Computed values

We ran HISS on ZrTiNb4Cd2 [P-4m2] (1 + 1 superlattice) and found that its calculated band gap is 0.00 eV.

When wurtzite gallium mononitride is calculated with r2SCAN+D4, the calculated band gap is 2.38 eV. As measured, GaN (P63mc) has a band gap of 3.4 eV (hexagonal).

We ran HSE06 hybrid DFT on tetragonal BiCd4Cs4P2Sb [P4mm] (superlattice period 1 + 1) (remark: doubtful: differences from other cells or methods may come from unequal k-meshes, smearings or other settings) and found that its calculated band gap is 0.33 eV.

We ran optB88-vdW on SrLiCuO2 [Imma] (1 + 1 superlattice) and found that its calculated band gap is 2.02 eV.

We ran GGA-PBEsol on monoclinic InSnTi6 [P21/m] (superlattice period 2 + 2) and found that its calculated band gap is 0.00 eV.

When Cu4SnGeS2Te4 [Pmm2] (1 + 1 superlattice) is calculated with r2SCAN+SOC, the calculated band gap is 0.00 eV.

When GaBiAl2O6 [R3] (2 + 2 superlattice) is calculated with mTASK, the calculated band gap is 3.69 eV.

We ran HSE06+D3 on Ga4TeSeS2 [P3m1] (3 + 3 superlattice) and found that its calculated band gap is 0.99 eV.

When Mg4ZnSiAl4 [Pmma] (2 + 2 superlattice) is calculated with DFT-LDA, the calculated band gap is 0.00 eV.

When B1 hafnium(III) nitride is calculated with GGA-PBEsol, the calculated band gap is 0.00 eV. When it is measured, the band gap is 0 eV (a metal, no gap).

When Gd2BiO2 [I4/mmm] is calculated with SOGGA, the calculated band gap is 0.00 eV.

We ran rev-vdW-DF2 on a 2D sheet of GeSb2Se4 (bilayer, 0° twist, Se atop Ge) and found that its calculated band gap is 0.00 eV.

We ran evGW0@PBEsol on trigonal ClCuINa [P3m1] and found that its calculated band gap is 3.14 eV.

When hexagonal calcium zinc oxysulfide [P63mc] is calculated with sX-LDA, the calculated band gap is 3.58 eV. In experiments on CaZnOS (P63mc), the band gap is 3.7 eV (hexagonal).

We ran GGA-PBEsol on triclinic Ag2AsS2Se2Sn [P1] (superlattice period 1 + 1) and found that its calculated band gap is 0.00 eV.

We ran HSE12s on hexagonal titanium(II) selenide [P-6m2] and found that its calculated band gap is 0.00 eV.

We ran PBEsol+SOC on orthorhombic Ba2CoMg4Pt [Amm2] (superlattice period 1 + 1) and found that its calculated band gap is 0.00 eV.

We ran GGA-PBEsol on rhombohedral P2ScZr [R-3m] and found that its calculated band gap is 0.00 eV.

We ran v2-sregTM on LaRuGe [P4/nmm] and found that its calculated band gap is 0.00 eV.

When monoclinic NiPd2PtSi2 [P21/m] (superlattice period 4 + 4) is calculated with HSE06 hybrid DFT, the calculated band gap is 0.00 eV.

We ran AM05 on hexagonal Pt3Ta [P-6m2] and found that its calculated band gap is 0.00 eV.

We ran RS-DDH on monoclinic BiK2S2SbTe2 [Pm] (superlattice period 3 + 3) and found that its calculated band gap is 1.36 eV.

We ran TASK on tetragonal cobalt distannide [I4/mcm] and found that its calculated band gap is 0.00 eV.

We ran HSE06 hybrid DFT on a sheet of CrSCl (two layers, parallel, Cl over Cr) and found that its calculated band gap is 2.35 eV.

We ran RS-DDH on orthorhombic Mg2N3P [Cmc21] and found that its calculated band gap is 5.75 eV. As measured, it has a band gap of 5.0 eV (powder, diffuse reflectance).

We ran HISS on rhombohedral tungsten diboride [R-3m] and found that its calculated band gap is 0.00 eV. When WB2 (P63/mmc) is measured, the band gap is 0 eV (metallic, no gap).

When tetragonal In2LiSnSr [I4mm] is calculated with r2SCAN+SOC, the calculated band gap is 0.00 eV.

When cubic AsCu3Se4 [P-43m] is calculated with HSE06 hybrid DFT, the calculated band gap is 0.00 eV. In the lab, AsCu3Se4 (I-42m) shows a band gap of 0.88 eV (298 K).

When tetragonal Al6FeLa2Ru [P4/mmm] (superlattice period 1 + 1) is calculated with GGA-PBEsol, the calculated band gap is 0.00 eV.

When MoWNi6 [P4/mmm] (1 + 1 superlattice) is calculated with GGA-PBEsol, the calculated band gap is 0.00 eV.

When tetragonal GePtSi2Sr [I4mm] is calculated with DFT-LDA, the calculated band gap is 0.00 eV.

We ran GGA-PBEsol on tetragonal ordered TiZn0.5Cd0.5Mg2 [P4/mmm] (superlattice period 2 + 2) and found that its calculated band gap is 0.00 eV.